DFT results

Ti2TaCu6Pt3 [Pmm2] by LDA -> volume 13.3 Å^3/atom
Zr2PbBaO6 [Amm2, No. 38] by LDA -> volume 14.2 Å^3/atom
Al4NiRhMo2 [R-3m, No. 166] by PBE -> volume 14.1 Å^3/atom
SnSi2 [I4/mmm, No. 139] by r2SCAN -> volume 19.9 Å^3/atom
10H-ZnS, (0001) in-plane biaxial strain of -1.6% by r2SCAN -> volume 19.1 Å^3/atom; vs observed: unstrained ZnS (10-layer polytype, P63mc): volume = 19.76 Å³/atom (diffraction)
ordered Sn0.2Si0.8C [P3m1, No. 156] by PBEsol -> volume 11.6 Å^3/atom
Ru3Pb2Se2 [R-3m] by PBEsol -> volume 19.0 Å^3/atom
Ge2BiSbTe5 [P1, No. 1], P1 ordered phase, 67% dissimilar pairs by SevenNet-l3i5 (machine-learned potential) -> volume 33.2 Å^3/atom
Ta3N5 [Imm2, No. 44], (001) in-plane biaxial strain of +3% by PBEsol -> volume 11.9 Å^3/atom; vs observed: unstrained Ta3N5 (Cmcm): volume = 12.82 Å³/atom (diffraction)
Co6WTa [P4/mmm, No. 123], (001) in-plane biaxial strain of -1.2% by PBEsol -> volume 11.2 Å^3/atom
Mo5TaN6 [P3m1, No. 156] by r2SCAN -> volume 12.1 Å^3/atom
Ga2In4P3As3 [Cm, No. 8] by PET-OMat-S+D3(BJ) (machine-learned potential) -> volume 25.1 Å^3/atom
Pb2GaSbO6 [P4/mmm], +1% biaxial strain in the (100) plane by PBEsol -> volume 12.7 Å^3/atom
GaRhLi2 [F-43m, No. 216], (001) in-plane biaxial strain of +3% by PET-OMat-S (machine-learned potential) -> volume 13.8 Å^3/atom; vs observed: unstrained GaRhLi2 (F-43m): volume = 13.72 Å³/atom (diffraction)
SnTiPb2O6 [I4mm, No. 107], (001) in-plane biaxial strain of +1% by MACE-MPA-0 (machine-learned potential) -> volume 15.0 Å^3/atom
Hf2Zr2SrBa3O12 [I4mm, No. 107] by SevenNet-0 (machine-learned potential) -> volume 15.0 Å^3/atom
FeMnC2O6 [R-3, No. 148] by PBEsol -> volume 9.7 Å^3/atom
α-quartz SiO2 [P3_221, No. 154] by PBEsol -> volume 12.0 Å^3/atom; vs observed: volume = 12.56 Å³/atom (298 K, diffraction)
NaLiNb2O6 [R3] by PBE -> volume 11.9 Å^3/atom
Sb [Pm-3m, No. 221], under an applied pressure of 0.5 GPa by r2SCAN+rVV10 -> volume 28.8 Å^3/atom; vs observed: Sb (Pm-3m) at ambient pressure: volume = 31.55 Å³/atom (diffraction)
ordered MoSe1.5Te0.5 [P3m1, No. 156], (0001) in-plane biaxial strain of -3% by PET-OMAD-S+D3(BJ) (machine-learned potential) -> volume 18.8 Å^3/atom
Cd [R-3m, No. 166] by PET-MAD-S 1.6 (machine-learned potential) (remark: doubtful: it relaxed to a cell whose proportions differ from the given one's by over 8%) -> volume 21.3 Å^3/atom; vs observed: Cd (P63/mmc): volume = 21.59 Å³/atom (diffraction)
FeCo [Pm-3m, No. 221] by AM05 -> volume 10.9 Å^3/atom; vs observed: volume = 11.66 Å³/atom (diffraction)
Hg5ZnS6 [Pm, No. 6] by SevenNet-l3i5+D3(BJ) (machine-learned potential) -> volume 24.8 Å^3/atom